Simulation summary

formula, symmetry, method, remark, result, experimental value
Bi2Mo3O12, P21/c, G0W0 with the Bethe-Salpeter equation (from r2SCAN), -, theoretical optical band gap (G0W0-BSE) 3.68 eV; lowest G₀W₀-BSE excitation energy at Q = 0 3.71 eV; theoretical excitonic binding energy entering the optical bandgap 0.50 eV, band gap = 2.88 eV
HfSe2Br2, C2/m, G0W0 with the Bethe-Salpeter equation (from r2SCAN), -, theoretical optical band gap (G0W0-BSE) 2.12 eV; lowest G₀W₀-BSE excitation energy at Q = 0 2.14 eV; theoretical excitonic binding energy entering the optical bandgap 0.39 eV, -
LaSbO3, P2_1/m, G0W0 with the Bethe-Salpeter equation (from r2SCAN), -, theoretical optical band gap (G0W0-BSE) 3.17 eV; lowest G₀W₀-BSE excitation energy at Q = 0 3.22 eV; theoretical excitonic binding energy entering the optical bandgap 0.50 eV, -
Rb2CdO2 (rubidium cadmium oxide), Pbcn, G0W0 with the Bethe-Salpeter equation (from r2SCAN), -, theoretical optical band gap (G0W0-BSE) 2.77 eV; lowest G₀W₀-BSE excitation energy at Q = 0 2.82 eV; theoretical excitonic binding energy entering the optical bandgap 0.43 eV, -
C6H8N4S, C2/c, G0W0 with the Bethe-Salpeter equation (from r2SCAN), -, theoretical optical band gap (G0W0-BSE) 3.71 eV; lowest G₀W₀-BSE excitation energy at Q = 0 3.74 eV; theoretical excitonic binding energy entering the optical bandgap 1.45 eV, -
orthorhombic CaZrO3, Pnma, G0W0 with the Bethe-Salpeter equation (from r2SCAN), -, theoretical optical band gap (G0W0-BSE) 5.76 eV; lowest G₀W₀-BSE excitation energy at Q = 0 5.76 eV; theoretical excitonic binding energy entering the optical bandgap 0.51 eV, -
Ca3SbBO3, P63/mmc, G0W0 with the Bethe-Salpeter equation (from r2SCAN), "estimated for the indirect exciton, with the direct one at 3.42 eV", theoretical optical band gap (G0W0-BSE) 3.20 eV, -
MgZr2O5 (magnesium zirconium oxide), Cmcm, G0W0 with the Bethe-Salpeter equation (from r2SCAN), "estimated for the indirect exciton, with the direct one at 6.02 eV", theoretical optical band gap (G0W0-BSE) 5.90 eV, -
α-Hf2O9P2, -, G0W0 with the Bethe-Salpeter equation (from r2SCAN), "estimated for the indirect exciton, with the direct one at 6.90 eV", theoretical optical band gap (G0W0-BSE) 6.74 eV, -
BaTm2O4 (barium thulium oxide), Pnma, G0W0 with the Bethe-Salpeter equation (from r2SCAN), 4f levels left out, theoretical optical band gap (G0W0-BSE) 5.14 eV; lowest G₀W₀-BSE excitation energy at Q = 0 5.14 eV; theoretical excitonic binding energy entering the optical bandgap 0.39 eV, -
TlDyS2 (thallium dysprosium sulfide), R-3m, G0W0 with the Wannier-Mott model (from r2SCAN), "estimated for the indirect exciton, with the direct one at 3.80 eV, and with the binding by the Wannier-Mott model; 4f levels left out", theoretical optical band gap (G0W0-BSE) 2.48 eV, -
3C-SiC, -, G0W0 with the Wannier-Mott model (from r2SCAN), "estimated for the indirect exciton, with the direct one at 5.95 eV, and with the binding by the Wannier-Mott model", theoretical optical band gap (G0W0-BSE) 2.50 eV, "band gap = 2.39 eV (3C, 298 K)"
Y3IrO6 (yttrium iridium oxide), R-3, G0W0 with the Bethe-Salpeter equation (from r2SCAN), -, theoretical optical band gap (G0W0-BSE) 2.34 eV; lowest G₀W₀-BSE excitation energy at Q = 0 2.34 eV; theoretical excitonic binding energy entering the optical bandgap 1.84 eV, -
Bi2Cs3I6Cl3, P-3m1, G0W0 with the Bethe-Salpeter equation (from r2SCAN), -, theoretical optical band gap (G0W0-BSE) 3.19 eV; lowest G₀W₀-BSE excitation energy at Q = 0 3.27 eV; theoretical excitonic binding energy entering the optical bandgap 0.25 eV, band gap = 2.07 eV
double perovskite Ba2ScNbO6, Fm-3m, G0W0 with the Bethe-Salpeter equation (from r2SCAN), -, theoretical optical band gap (G0W0-BSE) 4.07 eV; lowest G₀W₀-BSE excitation energy at Q = 0 4.07 eV; theoretical excitonic binding energy entering the optical bandgap 0.57 eV, -
MgCaSrSi2O7, P2_1, G0W0 with the Bethe-Salpeter equation (from r2SCAN), "estimated for the indirect exciton, with the direct one at 7.27 eV", theoretical optical band gap (G0W0-BSE) 6.87 eV, -
Ruddlesden–Popper TiLaKO4, -, G0W0 with the Bethe-Salpeter equation (from r2SCAN), "estimated for the indirect exciton, with the direct one at 4.28 eV", theoretical optical band gap (G0W0-BSE) 4.15 eV, band gap = 4.09 eV (powder)
AgAlO2, Pna21, G0W0 with the Bethe-Salpeter equation (from r2SCAN), "estimated for the indirect exciton, with the direct one at 2.76 eV", theoretical optical band gap (G0W0-BSE) 2.49 eV, "optical gap = 2.8 eV (give or take 0.1, at an unstated temperature, by diffuse reflectance, on a powder)"
ZnK2Ge2O6, C222_1, G0W0 with the Bethe-Salpeter equation (from r2SCAN), -, theoretical optical band gap (G0W0-BSE) 5.30 eV; lowest G₀W₀-BSE excitation energy at Q = 0 5.30 eV; theoretical excitonic binding energy entering the optical bandgap 0.65 eV, -
beta-In2S3, -, G0W0 with the Wannier-Mott model (from r2SCAN), with the binding by the Wannier-Mott model, theoretical optical band gap (G0W0-BSE) 2.01 eV, "band gap = 2.12 eV (powder, optical characterisation)"
InAl3As4, P-43m, G0W0 with the Wannier-Mott model (from r2SCAN), with the binding by the Wannier-Mott model, theoretical optical band gap (G0W0-BSE) 2.43 eV; lowest G₀W₀-BSE excitation energy at Q = 0 2.43 eV, -
K3I2Br, P-3m1, G0W0 with the Bethe-Salpeter equation (from r2SCAN), -, theoretical optical band gap (G0W0-BSE) 5.86 eV; lowest G₀W₀-BSE excitation energy at Q = 0 5.86 eV; theoretical excitonic binding energy entering the optical bandgap 0.64 eV, -
RbSbB2O6, Pmn2_1, G0W0 with the Bethe-Salpeter equation (from r2SCAN), "estimated for the indirect exciton, with the direct one at 5.80 eV", theoretical optical band gap (G0W0-BSE) 5.33 eV, -
Sr3Al2O6 (strontium aluminum oxide), I4/mmm, G0W0 with the Bethe-Salpeter equation (from r2SCAN), "estimated for the indirect exciton, with the direct one at 3.92 eV", theoretical optical band gap (G0W0-BSE) 3.73 eV, Sr3Al2O6 (Pa-3): band gap = 6.3 eV
SrBi2O6, P-31m, G0W0 with the Bethe-Salpeter equation (from r2SCAN), "estimated for the indirect exciton, with the direct one at 3.11 eV", theoretical optical band gap (G0W0-BSE) 2.91 eV, optical gap = 2.0 eV (diffuse reflectance)
Ba3Si6O9N4, P3, G0W0 with the Bethe-Salpeter equation (from r2SCAN), "estimated for the indirect exciton, with the direct one at 6.46 eV", theoretical optical band gap (G0W0-BSE) 6.17 eV, -
LiMgGaF6 (lithium magnesium gallium fluoride), P4_2nm, G0W0 with the Bethe-Salpeter equation (from r2SCAN), -, theoretical optical band gap (G0W0-BSE) 9.91 eV; lowest G₀W₀-BSE excitation energy at Q = 0 9.91 eV; theoretical excitonic binding energy entering the optical bandgap 1.75 eV, -
BaAlBO3F2, P-62c, G0W0 with the Bethe-Salpeter equation (from r2SCAN), -, theoretical optical band gap (G0W0-BSE) 8.72 eV; lowest G₀W₀-BSE excitation energy at Q = 0 8.79 eV; theoretical excitonic binding energy entering the optical bandgap 1.37 eV, optical gap = 7.52 eV (UV absorption edge)
AlYGeO5, Pbam, G0W0 with the Bethe-Salpeter equation (from r2SCAN), -, theoretical optical band gap (G0W0-BSE) 6.40 eV; lowest G₀W₀-BSE excitation energy at Q = 0 6.40 eV; theoretical excitonic binding energy entering the optical bandgap 0.49 eV, -
cinnabar (HgS), P3_221, G0W0 with the Wannier-Mott model (from r2SCAN), with the binding by the Wannier-Mott model, theoretical optical band gap (G0W0-BSE) 2.28 eV; lowest G₀W₀-BSE excitation energy at Q = 0 2.31 eV, "band gap = 2.0 eV (hexagonal, 300 K)"
monoclinic ZrO2, -, G0W0 with the Bethe-Salpeter equation (from r2SCAN), -, theoretical optical band gap (G0W0-BSE) 5.03 eV; lowest G₀W₀-BSE excitation energy at Q = 0 5.08 eV; theoretical excitonic binding energy entering the optical bandgap 0.54 eV, band gap = 5.5 eV
pyrochlore Hf2La2O7, Fd-3m, G0W0 with the Bethe-Salpeter equation (from r2SCAN), -, theoretical optical band gap (G0W0-BSE) 6.04 eV; lowest G₀W₀-BSE excitation energy at Q = 0 6.04 eV; theoretical excitonic binding energy entering the optical bandgap 0.43 eV, "Hf2La2O7 (Fd-3m): band gap = 5.6 eV (film, photoconductivity)"